Formula  Space group  Case  Method  Remark  Result
orthorhombic nickel monogermanide  -  -  r2SCAN-L  -  D_calc 8.04 g/cm³; DOS at the Fermi level 0.31 per eV per atom
LiLaTe2  P3m1  -  the study of doping limits (r2SCAN+rVV10, against HSE06's band edges)  -  p-type doping limit relative to the valence band maximum 1.24 eV; n-type doping limit below the conduction band minimum -0.17 eV; lower of the n-type and p-type doping limits -0.17 eV
ordered Hf0.5Zr0.5O2  I-4m2, No. 119  (001) surface  r2SCAN  -  E_surf 1.35 J m⁻²
BaTi30Mo6N39  P-31m  -  r2SCAN  -  surface energy for the energetically favored orientation and termination 0.11 J m⁻²; Φ (lowest-energy face, lowest-energy termination) 2.09 eV
Cu16Cd8Sn7MoTe24Se7F  Cm, No. 8  -  r2SCAN+rVV10  -  volume 28.2 A^3/atom
CaZnPbAs2  R3m, No. 160  -  rev-vdW-DF2  -  magnetization M 0.00 μB per atom
BiReO4  C2/c, No. 15  v_O^×, O-rich  r2SCAN  -  energy of formation 3.75 eV
BaAl3O(BO3)3  P213, No. 198  -  r2SCAN  -  D_calc 2.91 g/cm³; cohesive energy 6.49 eV/atom
CoV3N4  P63/mmc  neutral N vacancy  r2SCAN  -  total magnetic moment change ΔM upon vacancy formation 0.49 Bohr magnetons
Zr3Ni  Cmcm, No. 63  (130) surface, no spin  r2SCAN  -  workfunction 3.82 eV
yavapaiite-type BaHf(PO4)2  -  -  DD-r2SCANH with spin-orbit coupling  -  calculated bandgap energy 8.92 eV
KCu2Si2  I4/mmm, No. 139  -  r2SCAN  -  calculated bandgap energy 0.00 eV
calcium dibromide  Pa-3, No. 205  (201) surface  r2SCAN+rVV10  -  E_surf 0.37 J m⁻²
CeCuZn7Co15S32  R3m, No. 160  -  r2SCAN  -  magnetization M 0.00 μB per atom
BeInAl2AsTeSe3  P1  -  r2SCAN  -  calculated lowest direct bandgap 2.48 eV; calculated band-gap energy (incl. SOC) 2.35 eV
RePt  R-3m, No. 166  v_Pt^×  r2SCAN with the RPA's correction  -  platinum vacancy energy E_vac with the random-phase approximation (RPA) correction 2.26 eV
KGdAc2O4I2  P4/mmm, No. 123  -  an estimate of Ce³⁺'s light (PBEsol ΔSCF and a learned potential's force constants, scaled to measurement)  -  predicted energy of the 5d–4f luminescence of Ce³⁺ 1.96 eV
TiTa2ZnC2  P63/mmc, No. 194  -  r2SCAN  -  volume 13.0 A^3/atom
BaZn2As2  P-3m1  -  r2SCAN  -  D_calc 5.76 g/cm³; energy relative to competing phases 39 meV per atom; cohesive energy 2.94 eV/atom
LaBi2O3N  P21/m, No. 11  -  r2SCAN+rVV10  -  calculated lowest direct bandgap 1.92 eV
Ag2BeSiSe2S2  Pc, No. 7  -  HSE06  -  calculated lowest direct bandgap 2.97 eV
V8GeSi9As6  P4mm, No. 99  (001) surface  RPBE  on the GeSiAs2 side of (001), next to Si and V  RPBE dissociative adsorption energy of H2 (adjacent fragments) 0.73 eV
Sc3Zr5Ga2C5Br  R3m, No. 160  -  r2SCAN, with faces that a learned potential relaxed and DFT didn't  -  formation energy of a 5 nm nanoparticle from MLIP-relaxed slabs (no DFT relaxation) -0.771 eV/atom
ordered Ta1.5Nb0.5Si  Fmm2, No. 42  -  r2SCAN  -  formation energy -0.62 eV/atom